Computed values

Formula & Space group & System & Method & Remark & Result & lab value \\
\hline
Co₂PdPt₂Mn & P4mm, no. 99 & - & r2SCAN+rVV10 & doubtful; without LO-TO splitting & ω_max(Γ) 267 cm^-1 & - \\
Ga₃Cu₂NiZrSc₂ & Amm2, no. 38 & - & SevenNet-0 (machine-learned potential) & - & average volume per atom 16 Å^3/atom & - \\
C₁₈H₁₆S₂ & P2₁/c, no. 14 & pressure: 1.5 GPa & r2SCAN+D3(BJ) & - & average volume per atom 9 Å^3/atom & C18H16S2 (P21/c) at ambient pressure: volume = 10.58 Å³/atom (300 K, diffraction) \\
Rb₃N & Pm3̄m, no. 221 & - & WC & - & D(E) averaged from about 0.2 eV below to about 0.2 eV above EF 1.395 states/eV per atom; average band velocity magnitude at EF 1.767 10⁵ m/s; Hill shear modulus 4.78 GPa; C12 7.89 GPa; C44 4.45 GPa & - \\
Mg3BeN2O & P4/mmm & - & PBEsol & - & electron effective mass m* 0.24 m_0 & - \\
HfO2 & Pca21 & +3.38% shear strain between [010] and [001] & HISS+SOC & - & calculated min. direct gap 7.243 eV & unstrained HfO2 (monoclinic, P21/c): smallest direct gap = 5.61 eV (powder, 300 K, diffuse reflectance) \\
La6GeBi2 & Amm2 & - & SevenNet-0 (machine-learned potential) & doubtful & ΔHf -0.7 eV per atom & - \\
VTiO₄ & I4₁md, no. 109 & - & PBEsol & - & average volume per atom 10 Å^3/atom & - \\